Simulation summary

Calculations on FeAlGa (Fdd2) with r2SCAN yield a reciprocal of the direction-averaged inverse hole effective mass of 0.271 m_0, an ω_max(Γ) of the simulation cell of 418.5 cm⁻¹ and an enthalpy of mixing ΔH_mix from the Fddd end members FeAl2 and FeGa2 of -25.19 meV atom⁻¹.

With PET-OMAD-S (machine-learned potential), we obtain for Cu2O (Pn-3m) (+0.75% uniaxial strain along [111]) an elastic strain energy of 0.101 meV atom⁻¹ and a uniaxial stress σ (positive in tension) of 0.288 GPa.

Calculations on ScAl4P5 (I-4) (in the ScAl4As5 lattice) with SevenNet-l3i5 (machine-learned potential) yield a lowest zone-centre optic mode frequency (negative when imaginary) of 130.9 cm⁻¹.

Experimentally, CO2 (alpha-CO2 (cubic), Pa-3) has a highest zone-centre phonon of 2344 cm⁻¹ (film, 65 K, infrared transmission spectroscopy). With PET-OMAD-S+D3(BJ) (machine-learned potential), we obtain for dry ice (CO2) (remark: without LO-TO splitting) a highest-frequency Γ mode without LO–TO splitting of 2372 cm⁻¹.